{"compound": "Hf₂Ni₄P₄Zr", "space_group": "I4̄2m", "method": "HISS", "density of states within about 0.4 eV of the Fermi level [states/eV per atom]": 0.172}
{"compound": "Ge₂Sb₂Se₅", "space_group": "P3̄m1", "system": "P3̄m1 ordering, 14% unlike pairs", "method": "r2SCAN+rVV10", "formation energy [eV per atom]": -0.21}
{"compound": "C₉H₁₁ClN₂O", "space_group": "P1̄", "system": "at p = 2 GPa", "method": "HSE06+D3", "volume [Å³ per atom]": 8.9, "lab value": "C9H11ClN2O (P-1) at ambient pressure: volume 10.41 Å³/atom (293 K, diffraction)"}
{"compound": "GaIn₃SSe₃", "space_group": "Cm", "system": "(100) in-plane biaxial strain of +1%", "method": "HSE06+D3", "volume [Å³ per atom]": 28.4}
{"compound": "MnNiPt₆", "space_group": "P4/mmm", "method": "PET-OMat-S (machine-learned potential)", "formation energy [eV per atom]": -0.21}
{"compound": "C₃Ge₂InNSi", "space_group": "Pm", "method": "DFT-r2SCAN", "volume [Å³ per atom]": 12.3}
{"compound": "Nb₃Rh", "space_group": "Pm3̄n", "method": "PET-OMat-S (machine-learned potential)", "bulk modulus [GPa]": 200}
{"compound": "CaI₆InPbTl", "space_group": "R3", "method": "DFT-PBEsol", "electron effective mass [electron masses]": 0.78}
{"compound": "C₂HfN₅Nb₆", "space_group": "Imm2", "method": "TM", "density of states within about 0.4 eV of the Fermi level [states/eV per atom]": 0.416}
{"compound": "GeSi₅Ta₃", "space_group": "C2", "method": "PET-MAD-S 1.6 (machine-learned potential)", "lowest optical phonon at the zone centre (negative if imaginary) [cm⁻¹]": 119.8}
{"compound": "NbMoSe4", "space_group": "R3m", "system": "at 8 GPa", "method": "r2SCAN+D3(BJ)", "change in volume [%]": -11.14}
{"compound": "BiCsHIn", "space_group": "P3m1", "method": "DFT-PBEsol", "elastic constant C44 [GPa]": 12.59, "Poisson's ratio (Hill average)": 0.267, "longitudinal speed of sound in a polycrystal [km/s]": 2.455, "transverse speed of sound in a polycrystal [km/s]": 1.384, "elastic Debye temperature [K]": 144.0}
{"compound": "CoGeHf", "space_group": "Pnma", "system": "(010) in-plane biaxial strain of +3%", "method": "DFT-r2SCAN", "density of states within about 0.4 eV of the Fermi level [states/eV per atom]": 0.659, "energy relative to the unstrained cell [meV/atom]": 21.41, "mean in-plane stress, positive in tension [GPa]": 7.440}
{"compound": "Cs₄F₁₀TiV", "space_group": "C2/m", "method": "DFT-PBEsol", "largest spin moment on one atom [μB]": 1.723}
{"compound": "CdHgTe₄Zn₂", "space_group": "Aem2", "system": "Cm ordering, 62% unlike pairs", "method": "DFT-HSE06", "volume [Å³ per atom]": 32.0}
{"compound": "VO", "space_group": "P63mc", "method": "N12", "formation energy [eV per atom]": -1.63, "lab value": "VO (face-centred cubic, Fm-3m): formation enthalpy -431.8 kJ/mol (298 K)"}